DFT results

C15 HfZn2 (Fd-3m) (+1.6% biaxial strain in the (001) plane) was studied in revPBE, where its volume per atom equals 17.2 Å3/atom. Experimentally, unstrained HfZn2 (Fd-3m) has a volume of 16.34 Å³/atom (diffraction).